DFT results

Formula, Space group, Case, lab value, Functional, Remark, Result
monoclinic GaAlO3, C2/m, -3% biaxial strain in the (001) plane, -, AM05, -, mean electron effective mass 0.32 electron masses
monoclinic CdHfSi2O7, C2, -, -, DFT-PBE, -, mean distance from the Hf site to its 6 nearest neighbours 2.089 Å
monoclinic MgZn2Te3, Cm, "+3% strain along [100], no Poisson relaxation", -, GLLB-SC, -, calculated smallest direct gap 1.968 eV
ZrSe2, I-42d, -, -, DFT-PBE, without LO-TO splitting, highest zone-center phonon frequency 260 cm⁻¹
tetragonal gallium orthoniobate, I-4m2, -, -, r²SCAN+rVV10, doubtful, mean electron effective mass 0.57 electron masses
ordered W0.5Mo0.5S2, -, "2D form, in-plane strain: -1%, biaxial", -, DFT (r2SCAN), -, ionization potential 5.99 eV
SrAsFeSnO6, R3, -, -, PET-OMat-S (machine-learned potential), -, bulk modulus 78 GPa
tetragonal Zr2Fe, -, uniaxial strain ∥ [100]: +1%, unstrained Zr2Fe (I4/mcm): volume = 19.01 Å³/atom (diffraction), DFT-PBEsol, -, volume 18.0 Å³ per atom
MoCrSi2, P21, -, -, DFT (r2SCAN), -, density of states within about 0.2 eV of the Fermi level 0.817 states/eV per atom
tetragonal Au2Ag3Zn3, P4mm, in the unit cell of Au2Ag3Cu3, -, DFT-PBEsol, doubtful, density of states within about 0.2 eV of the Fermi level 0.255 states/eV per atom
rock-salt ScN, Fm-3m, -, Debye temperature = 721 K, MACE-MPA-0 (machine-learned potential), -, longitudinal speed of sound in a polycrystal 9.808 km/s; transverse speed of sound in a polycrystal 6.204 km/s; elastic Debye temperature 899.9 K
rhombohedral InAl5N6, R32, -, -, DFT-PBE, -, calculated smallest direct gap 2.136 eV